Calculated properties

formula; space group; system; lab value; theory; remark; result
Au3Zn2; R-3m; -; -; PBEsol; doubtful; near-Fermi-level density of states (DOS, window half-width ≈ 0.2 eV) 0.291 states/eV per atom
ZnTa2Si; Pmmm, No. 47; -; -; SCAN; -; near-Fermi-level density of states (DOS, window half-width ≈ 0.2 eV) 0.413 states/eV per atom
PtSb4; Ccce, No. 68; at the lattice parameters of PtPb4; -; MS2; -; near-Fermi-level density of states (DOS, window half-width ≈ 0.2 eV) 0.597 states/eV per atom
FeNi3; R-3m, No. 166; +3% (0001) biaxial strain; unstrained FeNi3 (phase not stated): ordered moment 2.97 μB (for Fe, ordered alloy, order about 0.9 assumed, neutron diffraction); PW91; -; "near-Fermi-level density of states (DOS, window half-width ≈ 0.2 eV) 1.242 states/eV per atom; average Fermi velocity 2.622 10⁵ m/s; spin polarisation near the Fermi level -72.79 %; max. atomic spin moment ms 2.671 μB"
ZrBaTe3; P63/mmc, No. 194; -; -; PBEsol; -; near-Fermi-level density of states (DOS, window half-width ≈ 0.2 eV) 0.395 states/eV per atom
VTi2ZrSi4; Pmmm, No. 47; at p = 6 GPa; -; LDA; -; near-Fermi-level density of states (DOS, window half-width ≈ 0.2 eV) 0.568 states/eV per atom
alpha-cobalt; -; -3% (0001) biaxial strain; unstrained Co (P63/mmc): ordered moment 1.71 μB (powder, for Co); r²SCAN; -; "near-Fermi-level density of states (DOS, window half-width ≈ 0.2 eV) 0.789 states/eV per atom; average Fermi velocity 3.727 10⁵ m/s; spin polarisation near the Fermi level -71.68 %; max. atomic spin moment ms 1.929 μB"
CuAg2Sb; Pmm2, No. 25; -; -; PBEsol; -; near-Fermi-level density of states (DOS, window half-width ≈ 0.2 eV) 0.270 states/eV per atom
ZrCu2P2; P-3m1, No. 164; -2.4% uniaxial deformation along [0001]; -; PBEsol; -; "near-Fermi-level density of states (DOS, window half-width ≈ 0.2 eV) 0.133 states/eV per atom; E_strain 5.580 meV/atom"
Fe3PdPt3; R3, No. 146; at the lattice parameters of Co3PdFe3; -; PBEsol; doubtful; near-Fermi-level density of states (DOS, window half-width ≈ 0.2 eV) 1.127 states/eV per atom
MnCrS2; P4/mmm, No. 123; -; -; WC; -; "near-Fermi-level density of states (DOS, window half-width ≈ 0.2 eV) 0.533 states/eV per atom; average Fermi velocity 5.399 10⁵ m/s; spin polarisation near the Fermi level 28.75 %; max. atomic spin moment ms 4.070 μB"
Pt; Fm-3m; -; shear modulus 62.2 GPa, Young's modulus 170 GPa (fcc, 293 K), C11 346.7 GPa (fcc, 298 K), C12 250.7 GPa (single crystal, 300 K); PBEsol; -; "near-Fermi-level density of states (DOS, window half-width ≈ 0.2 eV) 1.791 states/eV per atom; average Fermi velocity 4.367 10⁵ m/s; Hill shear modulus 66.00 GPa; Young's modulus (Voigt–Reuss–Hill average) 184.0 GPa; elastic stiffness constant C11 358.2 GPa; elastic stiffness constant C12 255.6 GPa"
In4PAsSb2; Cm, No. 8; -; -; PBEsol; doubtful; near-Fermi-level density of states (DOS, window half-width ≈ 0.2 eV) 0.038 states/eV per atom
TiSSe; P63mc, No. 186; -; -; PBE+D3(BJ); doubtful; near-Fermi-level density of states (DOS, window half-width ≈ 0.2 eV) 0.234 states/eV per atom
CuAg2Co; Pmm2, No. 25; -; -; PBE; -; "near-Fermi-level density of states (DOS, window half-width ≈ 0.2 eV) 0.935 states/eV per atom; average Fermi velocity 2.739 10⁵ m/s; spin polarisation near the Fermi level -67.59 %; max. atomic spin moment ms 1.676 μB"
PtCo3Fe4; P4/mmm, No. 123; -; -; AM05; -; "near-Fermi-level density of states (DOS, window half-width ≈ 0.2 eV) 0.720 states/eV per atom; spin polarisation near the Fermi level -54.67 %; max. atomic spin moment ms 2.773 μB"
LaKSi4; Pmmm, No. 47; +1% (100) biaxial strain; -; PBE; -; "near-Fermi-level density of states (DOS, window half-width ≈ 0.2 eV) 0.443 states/eV per atom; average of the two in-plane principal stresses (tension taken as positive) 0.792 GPa"
ReHfSi; P-62m, No. 189; -; -; r²SCAN; -; near-Fermi-level density of states (DOS, window half-width ≈ 0.2 eV) 0.244 states/eV per atom
Pt4GeSi; P-6m2; on the lattice of Co4GeSi; -; PBEsol; -; near-Fermi-level density of states (DOS, window half-width ≈ 0.2 eV) 0.376 states/eV per atom
NbZrCN; P4/mmm, No. 123; -1.5% uniaxial deformation along [001]; -; vdW-DF-cx; -; "near-Fermi-level density of states (DOS, window half-width ≈ 0.2 eV) 0.360 states/eV per atom; average Fermi velocity 7.825 10⁵ m/s; E_strain 5.571 meV/atom; uniaxial stress (+ tensile, − compressive) -10.49 GPa"
V3S4Se2; P-3m1, No. 164; +0.5% uniaxial deformation along [11-20]; -; PBE+D2; doubtful; near-Fermi-level density of states (DOS, window half-width ≈ 0.2 eV) 0.759 states/eV per atom
2H-niobium ditelluride; -; -; -; rev-vdW-DF2; -; near-Fermi-level density of states (DOS, window half-width ≈ 0.2 eV) 1.044 states/eV per atom
Ti4CdSnC2; P-6m2; -1.2% biaxial strain in the (0001) plane; -; LDA; -; "near-Fermi-level density of states (DOS, window half-width ≈ 0.2 eV) 0.409 states/eV per atom; E_strain 5.529 meV/atom; average of the two in-plane principal stresses (tension taken as positive) -4.471 GPa"
NbTaN; P4/nmm, No. 129; +1% (110) biaxial strain; -; PBEsol; -; "near-Fermi-level density of states (DOS, window half-width ≈ 0.2 eV) 0.579 states/eV per atom; E_strain 3.853 meV/atom; average of the two in-plane principal stresses (tension taken as positive) 4.745 GPa"
VTaC2; R-3m; -; -; PBE; -; "near-Fermi-level density of states (DOS, window half-width ≈ 0.2 eV) 0.419 states/eV per atom; average Fermi velocity 4.801 10⁵ m/s"
VRuO4; Cmmm, No. 65; -1% (001) biaxial strain; -; LDA; -; near-Fermi-level density of states (DOS, window half-width ≈ 0.2 eV) 0.607 states/eV per atom
1T-titanium diselenide; P-3m1, No. 164; -; -; rev-vdW-DF2; -; "near-Fermi-level density of states (DOS, window half-width ≈ 0.2 eV) 0.313 states/eV per atom; average Fermi velocity 3.835 10⁵ m/s"
VHf2C3; I4/mmm, No. 139; -; -; WC; -; near-Fermi-level density of states (DOS, window half-width ≈ 0.2 eV) 0.377 states/eV per atom
SnZrCo2H6; Amm2, No. 38; +0.8% (001) biaxial strain; -; PBEsol; -; "near-Fermi-level density of states (DOS, window half-width ≈ 0.2 eV) 0.488 states/eV per atom; spin polarisation near the Fermi level -6.54 %; max. atomic spin moment ms 0.318 μB; E_strain 0.697 meV/atom; average of the two in-plane principal stresses (tension taken as positive) 1.858 GPa"
TiVO4; I-4m2; +2.4% biaxial strain in the (001) plane; -; PBE; -; "near-Fermi-level density of states (DOS, window half-width ≈ 0.2 eV) 0.574 states/eV per atom; spin polarisation near the Fermi level 94.64 %; max. atomic spin moment ms 0.968 μB; E_strain 10.77 meV/atom; average of the two in-plane principal stresses (tension taken as positive) 6.590 GPa"
Pt2GeSi; P21/m, No. 11; +1% (010) biaxial strain; -; RPBE; -; near-Fermi-level density of states (DOS, window half-width ≈ 0.2 eV) 0.269 states/eV per atom
TiNbRu2; P4/mmm; -; -; PBE; -; "near-Fermi-level density of states (DOS, window half-width ≈ 0.2 eV) 0.899 states/eV per atom; average Fermi velocity 3.522 10⁵ m/s"